First-principles data

Formula	Space group	System	Theory	Remark	Theoretical direct band gap [eV]	experiment
tetragonal LiKHI	P4mm	-	DFT (PBE)	-	3.909	-
rhombohedral Ti4S7Se	R3m	-	B3LYP	doubtful: the step to a band edge, which was taken from another method's bands, may not hold here	0.736	-
cubic C	Fd-3m	-2% uniaxial strain along [001]	GLLB-SC	-	6.458	unstrained C (diamond, Fd-3m): smallest direct gap 7.3 eV (Γ25'v to Γ15c)
tetragonal TiZrSr2O6	I4/m	-	DFT (PBEsol)	-	2.715	-
cubic SnO2	P213	-	HSE06@PBE	-	3.880	SnO2 (tetragonal, P42/mnm): band gap 3.6 eV
trigonal HfZr2Ba3O9	P-3m1	-	revTPSS	-	3.571	-
trigonal GeSi5C6	P3m1	-	HSE06@PBE	-	4.128	-
GeSi2O6	C2	+2% uniaxial strain along [001], other dimensions held	DFT (PBE)	-	4.689	-
monoclinic CdPbS2O6	Pm	on the lattice of PbCdSe2O6	PBE0@PBE	-	5.047	-
monoclinic Pb3TeO6	P21/m	-	PBE0@PBE	-	3.080	-
CsKNiF6	F-43m	-	HSE06 hybrid DFT	-	4.360	-
HfSnS4	P-3m1	-	HSE06@PBE	-	2.516	-
Sr2PbMoO6	Fm-3m	at 4.5 GPa	HSE06@PBE	-	1.526	-
LuScSi2O7	C2	+3.6% biaxial strain in the (100) plane	DFT (PBE)	-	4.473	-
tetragonal Hg2BrI	I4mm	-	HSE06@PBE	-	3.096	-
trigonal Ga3InSe4	P3m1	-	PBE+D3(BJ)	-	0.560	-
tetragonal SnTiBa2O6	P4/mmm	+2.4% biaxial strain in the (001) plane	DFT (PBE)	-	2.030	-
PX-phase TiPbO3	-	+2.25% biaxial strain in the (001) plane	PBE0	-	4.229	-
27R-SiC	R3m	-1.5% uniaxial strain along [1-100]	DFT (PBE)	-	3.146	unstrained SiC (cubic, F-43m): smallest direct gap 6.0 eV (300 K)
wurtzite ZnTe	P63mc	at 2 GPa	HSE06 hybrid DFT	-	2.476	ZnTe (P63mc): band gap 2.3 eV (nanostructure, micro-photoluminescence of single nanowires at room temperature)
hexagonal CdS	P63mc	at 1.5 GPa	PBE0@PBE	-	2.681	CdS (sphalerite, F-43m) at ambient pressure: band gap 2.4 eV
InAgI2	-	two-dimensional crystal, -1.6% uniaxial strain along a shortest lattice vector	HSE06@PBE	-	2.834	-
tetragonal SnHfSr3O7	I4mm	+1.5% biaxial strain in the (001) plane	revPBE	-	3.330	-
CdI2-type SnSe2	-	-0.75% uniaxial strain along [0001]	HSE06 hybrid DFT	-	1.317	unstrained SnSe2 (CdI2 type, P-3m1): smallest direct gap 1.97 eV (single crystal, 77 K, allowed direct transitions, optical absorption edge)
rhombohedral Pd2Y2SiTe	R3m	-	DFT-LDA	-	0.495	-
hexagonal AlBN2	P-6m2	-	PBE+D2	-	2.358	-
rhombohedral SnGeTe2	R-3m	+2% uniaxial strain along [11-20]	DFT-LDA	doubtful: the gap is so narrow that the bands may be crossed or inverted	0.167	-
tetragonal ZrO2	P42/nmc	-1.5% biaxial strain in the (001) plane	GW (G0W0 from PBEsol)	-	5.862	ZrO2 (tetragonal, P42/nmc): smallest direct gap 5.87 eV (film, nanostructure, 5 nm layers in Al2O3 nanolaminate, Al2O3 absorption subtracted, optical transmission and reflection)
monoclinic ZnCd3S3Se	Pm	-	HSE06 hybrid DFT	-	2.239	-
GeSi3O8	P-4	+1.5% biaxial strain in the (001) plane	DFT (PBEsol)	-	5.173	-
tetragonal GeO2	-	+2% uniaxial strain along [001], other dimensions held	HSE06@PBE	-	3.069	unstrained GeO2 (rutile, P42/mnm): band gap 4.68 eV
cubic TiCaO3	Pm-3m	-	GW (G0W0 from PBE)	-	3.785	TiCaO3 (orthorhombic perovskite, Pnma): smallest direct gap 3.5 eV (Gamma-Gamma, approximate)